{"compound": "(010)-oriented Sc2FeSi2 surface", "space_group": "C2/m, no. 12", "system": "7.9 Å film", "method": "r²SCAN", "magnetization M [μB/atom]": 0.3}
{"compound": "(110)-oriented super-Cmcm indium antimonide surface", "system": "4.3 Å film", "method": "MS1", "remark": "doubtful: the cells may differ in a second way, such as a distortion that only some of them made, so their differences needn't come from the stated change", "E_vac − E_F [eV]": 4.7, "experiment": "InSb (F-43m): work function = 4.75 eV (single crystal, (110) face, n-type)"}
{"compound": "Ca2Ir2GeSi", "space_group": "P4mm", "system": "neutral Si vacancy, 24-atom cell, from the pure elements", "method": "r²SCAN", "formation enthalpy [eV]": 3.3}
{"compound": "MgAgBi", "system": "(110) film, about 12 Å thick, with Au for the outermost Ag", "method": "BEEF-vdW", "density of states N(E) averaged over approximately E_F ± 0.2 eV [states/eV per atom]": 0.266}
{"compound": "LaIrNi2", "space_group": "R3m, no. 160", "method": "SOGGA", "density of states N(E) averaged over approximately E_F ± 0.4 eV [states/eV per atom]": 0.875}
{"compound": "Sc2Zn3O6", "space_group": "R3m, no. 160", "system": "cadmium atom occupying a zinc lattice site (Cd(Zn)) (site 1 of 3), 1 in 9", "method": "r²SCAN", "a-axis length [Å]": 3.345, "cell length c [Å]": 42.03, "average distance from the impurity site to the 4 nearest atoms [Å]": 2.204, "atomic volume change ΔΩ/Ω_0 [%]": 1.661}
{"compound": "Pd2Si", "space_group": "Fm-3m", "system": "(111) surface, 13.1 Å film", "method": "vdW-DF3-opt2", "remark": "doubtful: it includes the strain energy of another functional's geometry", "specific surface energy [J/m2]": 1.2}
{"compound": "HfTi2Te6", "system": "two-dimensional (2D) nanosheet", "method": "r2SCAN+rVV10", "E_vac − E_F [eV]": 5.0}
{"compound": "(110)-oriented ordered In0.5Al0.5As0.5Sb0.5 surface", "space_group": "Pmn21, no. 31", "system": "15.0 Å film", "method": "HSE", "specific surface energy [J/m2]": 0.5}
{"compound": "(100)-oriented PtSnSe surface", "space_group": "Pca21, no. 29", "system": "12.5 Å film", "method": "GGA-PBEsol", "E_vac − E_F [eV]": 4.7}
{"compound": "(110)-oriented ordered Hf0.5Zr0.5Ag surface", "space_group": "P4mm, no. 99", "system": "4.8 Å film", "method": "WC", "remark": "doubtful: it includes the strain energy of another functional's geometry", "specific surface energy [J/m2]": 1.8}
{"compound": "CoFeNiO4", "space_group": "Imma", "system": "Mn substituting for Ni, 1 in 4", "method": "GGA-PBEsol", "remark": "doubtful", "a-axis length [Å]": 5.708, "cell parameter along the b axis [Å]": 5.722, "cell length c [Å]": 8.133, "average distance from the impurity site to the 6 nearest atoms [Å]": 1.920, "atomic volume change ΔΩ/Ω_0 [%]": 0.834}
{"compound": "ordered PbCdSn2Te3.5S0.5", "space_group": "Cm, no. 8", "method": "r²SCAN", "remark": "doubtful: it includes the strain energy of another functional's geometry", "ΔH_mix relative to PbCdSn2Te4 (Imma) and PbCdSn2S4 (Imma) [meV/atom]": 10.41}
{"compound": "B2 VRu", "space_group": "Pm-3m, no. 221", "method": "r²SCAN", "remark": "doubtful: a missing or small moment may come from starting with too little spin, or none", "cell volume per atom [Å³ per atom]": 13, "experiment": "volume = 13.50 Å³/atom (diffraction)"}
{"compound": "(110)-oriented RhZnSn surface", "space_group": "F-43m, no. 216", "system": "8.6 Å film", "method": "HISS", "calculated band-gap energy [eV]": 0.0}
{"compound": "Al2InGa3As2Sb4", "space_group": "C2, no. 5", "method": "r²SCAN", "density of states N(E) averaged over approximately E_F ± 0.4 eV [states/eV per atom]": 0.354}
{"compound": "FrCrSe2", "system": "slab model of the (11-20) surface, about 8 Å thick (on the ordered crystal's own axes)", "method": "r²SCAN", "ionization potential (IP) [eV]": 3.2}
{"compound": "Y2Fe3Si", "space_group": "P63/mmc, no. 194", "system": "titanium atom occupying an yttrium lattice site (Ti(Y)), 1 in 12", "method": "r²SCAN", "remark": "doubtful", "substitutional energy [eV]": -0.2}
{"compound": "PaP2 (protactinium diphosphide)", "space_group": "P4/nmm, no. 129", "system": "neutral missing phosphorus atom (V(P)) (5-fold site), 24-atom cell, P-rich", "method": "r²SCAN", "formation enthalpy [eV]": 3.3}
{"compound": "ZrTi4VN6", "space_group": "P1, no. 1", "system": "neutral missing titanium atom (Va(Ti)) (site 4 of 4), 36-atom cell, from the pure elements", "method": "mBEEF", "remark": "doubtful: it includes the strain energy of another functional's geometry", "formation enthalpy [eV]": 2.0}
{"compound": "(001)-oriented Ti3Zn2O surface", "space_group": "P4132, no. 213", "system": "8.4 Å film", "method": "GGA-PBEsol", "E_vac − E_F [eV]": 3.7}
{"compound": "CuInSeS", "space_group": "P1, no. 1", "method": "GGA-PBEsol", "E_f [eV per atom]": -0.4}
{"compound": "orthorhombic bismuth trifluoride", "method": "r2SCAN+D4", "remark": "doubtful: it relaxed to a cell whose proportions differ from the given one's by over 8%", "calculated direct gap E_g,dir [eV]": 5.541}
{"compound": "BaY2S3", "space_group": "P-3m1, no. 164", "method": "r2SCAN+D3(BJ)", "density of states N(E) averaged over approximately E_F ± 0.4 eV [states/eV per atom]": 0.380}
{"compound": "RuSn2", "space_group": "I4/mcm, no. 140", "system": "arsenic atom occupying a tin lattice site (As(Sn)), 1 in 16", "method": "BEEF-vdW", "remark": "doubtful: it includes the strain energy of another functional's geometry", "substitutional energy [eV]": 0.1}
{"compound": "Sb2SSeTe", "space_group": "P1, no. 1", "system": "neutral missing selenium atom (V(Se)) (site 1 of 3), 30-atom cell", "method": "rVV10", "remark": "doubtful: it relaxed to a cell whose proportions differ from the given one's by over 8%", "density of states N(E) averaged over approximately E_F ± 0.4 eV [states/eV per atom]": 0.102}
{"compound": "Sc3TiNi3Pd", "space_group": "C2/c, no. 15", "method": "GGA-PBEsol", "density of states N(E) averaged over approximately E_F ± 0.4 eV [states/eV per atom]": 0.859, "ΔH_mix relative to Sc3TiPd4 (I4/mmm) and Sc3TiNi4 (I4/mmm) [meV/atom]": 10.27}
{"compound": "(100)-oriented Cs2VOF5 surface", "space_group": "I4mm, no. 107", "system": "12.4 Å film", "method": "N12-SX", "ionization potential (IP) [eV]": 9.1}
{"compound": "TlPO3 (thallium metaphosphate)", "space_group": "P21/c, no. 14", "system": "(001) face, 12.1 Å film", "method": "GGA-PBEsol", "specific surface energy [J/m2]": 0.1}
{"compound": "Fe2PtPdSi2", "space_group": "P4mm", "method": "r²SCAN", "a-axis length [Å]": 3.543, "cell length c [Å]": 6.232}
{"compound": "Ba3NF3", "space_group": "P21/m", "system": "(010) surface, 10.0 Å film", "method": "LDA", "CBM depth below vacuum [eV]": 0.6}
{"compound": "(101)-oriented Ir2AuSi2 surface", "space_group": "I4/mmm, no. 139", "system": "3.5 Å film", "method": "GGA-PBEsol", "remark": "doubtful", "density of states N(E) averaged over approximately E_F ± 0.2 eV [states/eV per atom]": 0.324}